tetragonal Cd2SnSiAs4 [I-4, #82], (1 0 0) surface | r2SCAN+rVV10 | surface energy per unit area 0.85 J m⁻²
triclinic YWN2 [P-1, #2] | r2SCAN+rVV10 | formation energy -1.13 eV/atom
monoclinic CaMoO4 [C2/m, #12], (1 1 0) surface | r²SCAN | surface energy per unit area 0.27 J m⁻²
hexagonal NaMo3Te3 [P6_3/m, #176], (12-30) surface | r2SCAN+rVV10 (remark: perhaps lowered by a distortion) | surface energy per unit area 0.33 J m⁻²
Zr4AlN2 [Cmcm] | r²SCAN | density 6.29 g cm⁻³ | energy relative to the most stable decomposition products 52 meV/atom | cohesive energy of the solid 6.41 eV/atom | total density of states (TDOS) at EF 0.37 per eV per atom
tetragonal V5Se2 [I4/mmm, #139] | r2SCAN+rVV10 | interlayer sliding barrier 5.65 meV/Å² | interlayer sliding barrier (at the harder gap if there are two) 5.65 meV/Å²
orthorhombic BaHfF6 [Cmme, #67] | DD-RSH-CAM with spin-orbit coupling | calculated Eg 13.18 eV
tetragonal HfSiO4 [I4_1/amd, #141], (1 0 0) surface, slab: large | r2SCAN+rVV10 | E_ads of H2O (this calculation's functional) -1.27 eV
monoclinic KCo2Se3 [P2_1/m, #11] | r²SCAN | maximum local moment m_max 2.14 μ_B | spontaneous magnetization 0.00 T | energy gain of the FM state over the most stable alternative spin configuration -36 meV per magnetic atom
tetragonal Cs3LaI6 [P4_2/m, #84] | an estimate of Ce³⁺'s light (r2SCAN+U ΔSCF and a learned potential's force constants, scaled to measurement) | estimated Ce³⁺ 5d→4f emission energy 3.08 eV
InVO4-I | G₀W₀@r2SCAN (with r2SCAN's spin-orbit coupling added) | calculated minimum direct band gap (G0W0+SOC) 5.39 eV | calculated difference between the direct and fundamental band gaps (G0W0+SOC) 0.13 eV
trigonal Sc2Ti4O9 [P-3c1, #165], (01-13) surface | r²SCAN | surface energy per unit area 1.36 J m⁻²
chalcopyrite AgInSe2 [I-42d, #122] | HSE06+D3 | formation energy -0.48 eV/atom [observed: formation enthalpy -241.8 kJ/mol]
Ni4Rh3 [I4/mmm] | r²SCAN | modulus of rigidity (G) 116 GPa | Young's modulus 297 GPa
Ta2GaC MAX phase [P63/mmc] | PBEsol | mean surface energy of the equilibrium morphology 2.47 J m⁻² | relative area of the most exposed facet family in the Wulff construction 47 % | flatness of the Wulff construction 1 | elongation ratio of the Wulff shape 1.17 | sphericity Ψ of the equilibrium particle shape 0.93 | formation energy ΔEf for a 5 nm crystallite -0.308 eV/atom
orthorhombic MgZn2O3 [Imm2, #44] | HSE06 | calculated minimum vertical gap between the valence and conduction bands 3.19 eV | density 4.73 g cm⁻³ | energy relative to the most stable decomposition products 42 meV/atom [observed: MgZn2O3 (alloy, P63mc): band gap 3.99 eV (film, optical transmission)]